Simulation summary

| Formula | Space group | System | measured | Functional | Remark | Result |
|---|---|---|---|---|---|---|
| V | Im-3m | - | - | RPBE | - | electronic DOS in a window of about ±0.2 eV centered on the Fermi energy 1.840 states/eV per atom; mean carrier speed at the Fermi energy 3.785 10⁵ m/s |
| perovskite potassium magnesium fluoride | - | +0.8% equibiaxial strain in (001) | unstrained KMgF3 (Pm-3m): volume = 12.70 Å³/atom (diffraction) | DFT (PBEsol) | - | V/N 13 Å³ per atom |
| zinc germanium nitride | R-3m | - | ZnGeN2 (Pna21): volume = 11.40 Å³/atom (diffraction) | PET-MAD-S 1.6+D3(BJ) (machine-learned potential) | - | V/N 9 Å³ per atom |
| 2H-SiC | P63mc | -0.75% biaxial strain in the (10-10) plane | unstrained SiC (3C, F-43m): smallest direct gap = 6.0 eV (298 K) | r2SCAN meta-GGA | - | theoretical smallest direct gap 4.461 eV |
| HfWMoC3 | P3m1 | - | - | DFT (PBE) | doubtful: it includes the strain energy of another functional's geometry | heat of formation -0.3 eV per atom |
| Ag1 In1 Ni2 | Fm-3m | - | - | r2SCAN meta-GGA | - | V/N 14 Å³ per atom |
| RhO2 | P42/mnm | - | - | DFT (PBEsol) | - | V/N 10 Å³ per atom |
| ordered Sc₀.₅Ga₀.₅N | P3m1 | -1.5% equibiaxial strain in (0001) | - | DFT (PBEsol) | - | V/N 13 Å³ per atom |
| Na2 Zn1 | I4/mcm | - | - | DFT (PBEsol) | - | ρ_calc 2.390 g/cm3; average nearest-neighbor distance 2.933 angstrom; unit-cell parameter a 7.928 angstrom; lattice parameter c 4.923 angstrom; average Zn-site bond length (10 nearest neighbors) 3.068 angstrom |
| H1 I1 Li2 | P4/mmm | - | - | PET-OMAD-S (machine-learned potential) | doubtful: the cell and its end members may not have kept one structure | ΔH_mix relative to LiH (Fm-3m) and LiI (Fm-3m) 288.5 meV per atom |
| β-cristobalite silica | I-42d | P = 8 GPa | SiO2 (phase not stated) at ambient pressure: band gap = 9.0 eV (300 K) | HSE06@PBE | - | theoretical bandgap energy 8.5 eV |
| Al1 Mg1 | Fd-3m | at the lattice parameters of LiAl | - | DFT (PBEsol) | doubtful | mean carrier speed at the Fermi energy 10.18 10⁵ m/s |
| Al2 Ga1 P2 Sb1 | Cm | - | - | DFT (PBEsol) | - | B0 72 GPa |
| Mg2Si | Fm-3m | - | bulk modulus = 55 GPa | DFT (PBEsol) | - | B0 57 GPa |
| rock-salt CaSe | Fm-3m | at 3 GPa | CaSe (NaCl type, Fm-3m) at ambient pressure: smallest direct gap = 4.9 eV (single crystal, 2 K, direct gap at X point) | HSE06 hybrid DFT | - | theoretical smallest direct gap 3.998 eV |
| rock-salt BaO | Fm-3m | at 1.5 GPa | - | rigid-ion Morse (force field) | - | V/N 20 Å³ per atom |